Computed values

NaTi2As3O12 [No. 167] by r2SCAN meta-GGA → V/N 14.1 A^3/atom
Hg3Mg4F12 [No. 146] by r2SCAN+rVV10 → V/N 15.2 A^3/atom
GaCa2Si3 [No. 156] by r2SCAN meta-GGA → V/N 21.0 A^3/atom
La5MgPtCu [Amm2] by DFT (PBE) → V/N 29.6 A^3/atom
ThNiCH [No. 47] by DFT (PBEsol) → V/N 12.4 A^3/atom
calcium magnesium silicide (CaMgSi) [No. 62] by DFT (PBEsol) → V/N 22.3 A^3/atom [lab value: volume 22.68 Å³/atom (100 K, diffraction)]
Zn4CsGeAs2 [No. 123] by r2SCAN meta-GGA → V/N 22.8 A^3/atom
Bi2SnSe4 [C2/m] by r2SCAN+rVV10 → V/N 29.6 A^3/atom
KSn2(PO4)3 [R-3c] by r2SCAN meta-GGA → V/N 13.9 A^3/atom [lab value: KSn2(PO4)3 (R-3): volume 13.13 Å³/atom (296 K, diffraction)]
calcium magnesium nitride (CaMg2N2) [No. 164] by r2SCAN meta-GGA → V/N 13.1 A^3/atom
LuRbF4 [No. 63] by r2SCAN meta-GGA → V/N 19.6 A^3/atom
YAsS [No. 129] by r2SCAN meta-GGA → V/N 20.7 A^3/atom